Task: estimate the PET-OMat-S (machine-learned potential) result for Ca3Y3Sn2 (Pmmm).
Answer: modulus of rigidity (Hill average) 24.80 GPa and Young's modulus (Voigt–Reuss–Hill average) 60.92 GPa

Q: What does MACE-MPA-0 (machine-learned potential) give for Fe6PtNi (P-6m2)?
A: The modulus of rigidity (Hill average) is 27.99 GPa, the Young's modulus (Voigt–Reuss–Hill average) is 78.72 GPa, the elastic constant C11 is 178.1 GPa, the elastic constant C12 is 154.6 GPa, the elastic constant C13 is 83.35 GPa and the elastic constant C33 is 258.4 GPa.

Task: estimate the MACE-MPA-0 (machine-learned potential) result for CuCo (P-6m2).
Answer: modulus of rigidity (Hill average) 59.22 GPa, Young's modulus (Voigt–Reuss–Hill average) 158.4 GPa, elastic constant C11 278.5 GPa, elastic constant C12 175.1 GPa, elastic constant C13 74.32 GPa and elastic constant C33 273.1 GPa

In experiments on InSb (F-43m), the shear modulus is 22.1 GPa (isotropic average of measured elastic constants). In experiments on InSb (zincblende, F-43m), the Young's modulus is 61.9 GPa (isotropic polycrystal average).
Task: estimate the DFT (PBE) result for wurtzite InSb (remark: doubtful).
Answer: modulus of rigidity (Hill average) 18.39 GPa, Young's modulus (Voigt–Reuss–Hill average) 47.28 GPa, elastic constant C11 62.91 GPa, elastic constant C12 28.11 GPa, elastic constant C13 18.05 GPa and elastic constant C33 76.05 GPa

Q: What does DFT (PBEsol) give for Cs2HgTe (Fm-3m)?
A: The modulus of rigidity (Hill average) is 6.90 GPa, the Young's modulus (Voigt–Reuss–Hill average) is 17.75 GPa, the elastic constant C11 is 18.34 GPa, the elastic constant C12 is 11.55 GPa and the elastic constant C44 is 11.06 GPa.

Q: What does MACE-MPA-0 (machine-learned potential) give for InGaAl6N8 (C2/m)?
A: The modulus of rigidity (Hill average) is 154.6 GPa, the Young's modulus (Voigt–Reuss–Hill average) is 381.9 GPa, the Hill-averaged Poisson ratio is 0.235, the polycrystalline longitudinal sound velocity is 9.320 km/s, the transverse sound velocity vt of the polycrystalline aggregate is 5.484 km/s and the θD from the mean sound velocity is 861.8 K.

Q: What does DFT (PBE) give for SiSn (Pmma)?
A: The modulus of rigidity (Hill average) is 33.23 GPa, the Young's modulus (Voigt–Reuss–Hill average) is 82.39 GPa, the Hill-averaged Poisson ratio is 0.240, the empirically estimated Vickers hardness is 5.017 GPa, the polycrystalline longitudinal sound velocity is 4.712 km/s and the transverse sound velocity vt of the polycrystalline aggregate is 2.757 km/s.

Q: What does PET-OMat-S (machine-learned potential) give for LiZnPO4 (I-4)?
A: The modulus of rigidity (Hill average) is 28.03 GPa, the Young's modulus (Voigt–Reuss–Hill average) is 73.15 GPa, the elastic constant C11 is 90.22 GPa, the elastic constant C12 is 37.07 GPa, the elastic constant C13 is 55.66 GPa and the elastic constant C33 is 88.43 GPa.

Task: estimate the MACE-MPA-0 (machine-learned potential) result for LiCu3In2 (P6_3/mmc).
Answer: modulus of rigidity (Hill average) 8.07 GPa, Young's modulus (Voigt–Reuss–Hill average) 23.06 GPa and total energy with respect to the P-3m1-ordered phase -5.600 meV per atom

Task: estimate the DFT (PBE) result for HfNF (F-43m).
Answer: modulus of rigidity (Hill average) 93.23 GPa, Young's modulus (Voigt–Reuss–Hill average) 248.0 GPa, elastic constant C11 478.3 GPa, elastic constant C12 125.5 GPa and elastic constant C44 59.07 GPa

Q: What does PET-MAD-S 1.6 (machine-learned potential) give for Na2TiWO6 (P4/mmm)?
A: The modulus of rigidity (Hill average) is 101.6 GPa, the Young's modulus (Voigt–Reuss–Hill average) is 255.3 GPa, the elastic constant C11 is 403.5 GPa, the elastic constant C12 is 76.23 GPa, the elastic constant C13 is 68.62 GPa and the elastic constant C33 is 342.4 GPa.

In experiments on unstrained SnS (Pnma), the shear modulus is 14.5 GPa (ultrasonic pulse echo), the Young's modulus is 39.6 GPa (ultrasonic pulse echo) and the Poisson's ratio is 0.251 (polycrystal, 97% dense, ultrasonic longitudinal and transverse speeds).
Q: What does SevenNet-l3i5 (machine-learned potential) give for SnS (Fm-3m) (on the lattice of PbS)?
A: The modulus of rigidity (Hill average) is 20.74 GPa, the Young's modulus (Voigt–Reuss–Hill average) is 52.93 GPa, the elastic constant C11 is 83.29 GPa, the elastic constant C12 is 17.50 GPa, the elastic constant C44 is 15.09 GPa and the Hill-averaged Poisson ratio is 0.276.

Task: estimate the DFT-LDA result for Sc3InN4 (Pm-3m).
Answer: modulus of rigidity (Hill average) 147.7 GPa, Young's modulus (Voigt–Reuss–Hill average) 361.7 GPa, elastic constant C11 403.7 GPa, elastic constant C12 125.9 GPa and elastic constant C44 153.9 GPa

Q: What does SevenNet-l3i5 (machine-learned potential) give for NiVAsO6 (Cc)?
A: The modulus of rigidity (Hill average) is 30.23 GPa, the Young's modulus (Voigt–Reuss–Hill average) is 77.07 GPa, the Hill-averaged Poisson ratio is 0.275, the polycrystalline longitudinal sound velocity is 5.039 km/s, the transverse sound velocity vt of the polycrystalline aggregate is 2.808 km/s and the θD from the mean sound velocity is 390.9 K.

Task: estimate the PET-OMat-S (machine-learned potential) result for InVCGe (R3m).
Answer: modulus of rigidity (Hill average) 8.99 GPa, Young's modulus (Voigt–Reuss–Hill average) 25.87 GPa, elastic constant C11 76.46 GPa, elastic constant C12 62.26 GPa, elastic constant C13 64.47 GPa and elastic constant C33 116.8 GPa

Task: estimate the MACE-MPA-0 (machine-learned potential) result for Cd2HgSeTe2 (I-4m2).
Answer: modulus of rigidity (Hill average) 13.00 GPa, Young's modulus (Voigt–Reuss–Hill average) 34.70 GPa, elastic constant C11 57.06 GPa, elastic constant C12 18.74 GPa, elastic constant C13 29.81 GPa and elastic constant C33 44.28 GPa

Task: estimate the PET-OMat-S (machine-learned potential) result for Sc2In2AlN5 (R3m).
Answer: modulus of rigidity (Hill average) 112.1 GPa, Young's modulus (Voigt–Reuss–Hill average) 280.2 GPa, elastic constant C11 354.0 GPa, elastic constant C12 122.7 GPa, elastic constant C13 85.20 GPa and elastic constant C33 388.6 GPa

Task: estimate the GFN1-xTB (tight binding) result for Al5P4As (R3m).
Answer: modulus of rigidity (Hill average) 35.92 GPa, Young's modulus (Voigt–Reuss–Hill average) 91.85 GPa, elastic constant C11 124.8 GPa, elastic constant C12 45.24 GPa, elastic constant C13 37.11 GPa and elastic constant C33 133.5 GPa

Task: estimate the SevenNet-l3i5 (machine-learned potential) result for In4Bi3Sb (P-43m).
Answer: modulus of rigidity (Hill average) 10.79 GPa, Young's modulus (Voigt–Reuss–Hill average) 29.78 GPa, elastic constant C11 51.35 GPa, elastic constant C12 36.31 GPa, elastic constant C44 13.74 GPa and Hill-averaged Poisson ratio 0.380

Q: What does EAM (force field) give for W7Ta (P-4m2)?
A: The modulus of rigidity (Hill average) is 125.2 GPa, the Young's modulus (Voigt–Reuss–Hill average) is 323.5 GPa, the elastic constant C11 is 484.8 GPa, the elastic constant C12 is 138.7 GPa, the elastic constant C13 is 143.1 GPa and the elastic constant C33 is 510.4 GPa.

In experiments on SiC (P63mc), the Young's modulus is 440 GPa (mixed 4H and 6H, ceramic, 1 wt% C added, 0.22 wt% O in powder, mainly 6H), the C11 is 502 GPa (hexagonal (4H, 6H), single crystal, one value given for both 4H and 6H), the C12 is 95 GPa (hexagonal (4H, 6H), single crystal, one value given for both 4H and 6H) and the C13 is 52 GPa (4H, 300 K). In experiments on SiC (phase not stated), the shear modulus is 181 GPa (ceramic, 99.99% purity).
Q: What does DFT (PBE) give for 4H-SiC (P63mc) (started as P63mc)?
A: The modulus of rigidity (Hill average) is 184.1 GPa, the Young's modulus (Voigt–Reuss–Hill average) is 429.3 GPa, the elastic constant C11 is 485.4 GPa, the elastic constant C12 is 106.1 GPa and the elastic constant C13 is 53.41 GPa.

Task: estimate the PET-OMat-S (machine-learned potential) result for HfNiSi4 (R-3m).
Answer: modulus of rigidity (Hill average) 64.39 GPa, Young's modulus (Voigt–Reuss–Hill average) 166.2 GPa, elastic constant C11 203.2 GPa, elastic constant C12 106.4 GPa, elastic constant C13 71.06 GPa and elastic constant C33 292.8 GPa

In experiments on SiO2 (P42/mnm), the shear modulus is 220 GPa (stishovite, 298 K, Voigt-Reuss-Hill average), the Young's modulus is 536.2 GPa (single crystal, Hill average of measured single-crystal constants), the C11 is 453 GPa (stishovite (rutile structure), 298 K), the C12 is 211 GPa (stishovite (rutile structure), 298 K), the C13 is 203 GPa (stishovite (rutile structure), 298 K) and the C33 is 776 GPa (stishovite (rutile structure), 298 K).
Task: estimate the MACE-MPA-0 (machine-learned potential) result for stishovite (SiO2) (P4_2/mnm).
Answer: modulus of rigidity (Hill average) 202.3 GPa, Young's modulus (Voigt–Reuss–Hill average) 489.4 GPa, elastic constant C11 410.2 GPa, elastic constant C12 165.8 GPa, elastic constant C13 193.1 GPa and elastic constant C33 682.5 GPa

Q: What does SevenNet-0 (machine-learned potential) give for HfZrSnS6 (P3m1)?
A: The modulus of rigidity (Hill average) is 21.72 GPa, the Young's modulus (Voigt–Reuss–Hill average) is 60.24 GPa, the elastic constant C11 is 112.1 GPa, the elastic constant C12 is 70.85 GPa, the elastic constant C13 is 79.64 GPa and the elastic constant C33 is 116.6 GPa.